Ta8NbV5 [Pm, no. 6] | GGA-PBEsol | density of states within about 0.4 eV of the Fermi level: 1.454 states/eV per atom
GaSb [Pa-3, no. 205], -1.6% isotropic strain within the (111) plane | HSE | density of states within about 0.4 eV of the Fermi level: 0.088 states/eV per atom
TaNbSi2P2 [Pm, no. 6], lattice fixed to that of TaNbAs2P2 | optB86b-vdW (remark: doubtful: a control may not isolate what it is meant to, or may not be quite as described) | density of states within about 0.4 eV of the Fermi level: 0.474 states/eV per atom
BaVAs2O8 [C2/m] | GGA-PBEsol | density of states within about 0.4 eV of the Fermi level: 0.224 states/eV per atom | spin polarisation near the Fermi level: 95.91 % | largest spin moment on one atom: 0.745 μB
Al4ZrGeSe10 [Amm2, no. 38] | LDA | density of states within about 0.4 eV of the Fermi level: 0.219 states/eV per atom
CoNi4Si10 [C2/m, no. 12], uniaxial [001] strain of -1% | r²SCAN | density of states within about 0.4 eV of the Fermi level: 0.197 states/eV per atom | energy relative to the unstrained cell: 1.275 meV/atom | uniaxial stress, positive in tension: -3.130 GPa
CoNiV4Se8 [P-1, no. 2], pressurized to 15 GPa | MS-B86bl | density of states within about 0.4 eV of the Fermi level: 0.582 states/eV per atom
Mo3WTi2C6 [P-3m1] | optB86b-vdW | density of states within about 0.4 eV of the Fermi level: 0.469 states/eV per atom
YZnSn [P6_3/mmc, no. 194] | HISS | density of states within about 0.4 eV of the Fermi level: 0.131 states/eV per atom
AgGaTe2 [R3m] | r²SCAN | density of states within about 0.4 eV of the Fermi level: 0.227 states/eV per atom | energy relative to the P-4m2 order: 70.72 meV/atom
Pb5Ge4Si7 [Pm, no. 6] | r²SCAN | density of states within about 0.4 eV of the Fermi level: 0.200 states/eV per atom
LiZrPdGa [P-43m, no. 215], lattice fixed to that of LiZrPdAl | WC | density of states within about 0.4 eV of the Fermi level: 0.296 states/eV per atom
MoPt12 [Im-3] | LDA | density of states within about 0.4 eV of the Fermi level: 1.143 states/eV per atom
Mo2InGaO8 [Imm2], at 5 GPa | GGA-PBEsol | density of states within about 0.4 eV of the Fermi level: 0.385 states/eV per atom | spin polarisation near the Fermi level: 35.17 % | largest spin moment on one atom: 0.934 μB
CdI2-type FeBr2, 120° magnetic spiral | r2SCAN+rVV10 | density of states within about 0.4 eV of the Fermi level: 0.874 states/eV per atom | largest spin moment on one atom: 3.543 μB | energy relative to the parallel start: 97.04 meV per Fe atom [measured: FeBr2 (CdI2-type, P-3m1): ordered moment = 4.4 μB (for Fe)]
VMoCu14 [Imm2], on the lattice of VMoNi14 | r2SCAN+rVV10 | density of states within about 0.4 eV of the Fermi level: 0.482 states/eV per atom | spin polarisation near the Fermi level: 6.82 % | largest spin moment on one atom: 1.696 μB